Calculated properties

CsBr (P63/mmc)
functional: DFT (r2SCAN)
mean high-frequency relative permittivity: 2.464
zero-frequency electronic refractive index (directional average): 1.570
birefringence n∥ − n⊥ relative to the optic axis: 0.030
measured: CsBr (Pm-3m): electronic permittivity 2.8, refractive index 1.66 (typical value)